Calculated properties

With r²SCAN, we obtain for SeSi2Zn (11-20) (space group R3m) a surface formation energy of 0.97 J/m².

With r²SCAN, we obtain for Tm3O4F (space group R-3m) a modulus of elasticity in shear of 62 GPa and an elastic modulus of 165 GPa.

With HSE, we obtain for BeSb2Si (space group I-42d) a computed band gap of 0.92 eV.

Calculations on BeHgSe2 (space group I-42d) (temperature: 300) with r²SCAN yield a lattice thermal conductivity along the most conductive direction at 300 K (BTE, r2SCAN) of 1.54 W m⁻¹ K⁻¹, a lattice contribution to the thermal conductivity at 300 K (directional average, single isotope per element, r2SCAN + BTE) of 1.51 W m⁻¹ K⁻¹, a relative weight of four-phonon processes in the scattering of heat-conducting phonons at 300 K (r2SCAN Boltzmann transport) of 25.3 %, a MFP below which phonons contribute 50% of κ_lat at 300 K (r²SCAN, BTE) of 61.6 nm, a κ_lat along the a axis at 300 K from the phonon Boltzmann equation in r2SCAN of 1.54 W m⁻¹ K⁻¹ and a κL along b at 300 K (r2SCAN, phonon BTE) of 1.54 W m⁻¹ K⁻¹.

Calculations on Mo3Se4Zn (space group P1) with r2SCAN, on the structure from r2SCANh yield an ε∞ (r2SCAN) of 13.83.

Calculations on AlAs4GeInMg (space group I-4) (wavelength: 630, thickness: 500, diameter: 5, bias: 0, gap: HSE06, bands: semilocal) with HSE06, with r2SCAN's spin-orbit correction yield a computed energy gap of the photodiode's absorbing layer of 1.08 eV.

With HSE, we obtain for C3Cl2Li6 (space group P21/c) a mean atomic volume of 12.9 Å3/atom.

Calculations on BeO (space group P63mc) with evGW0 yield a computed band gap of 11.48 eV. As measured, BeO (wurtzite, P63mc) has a band gap of 10.6 eV.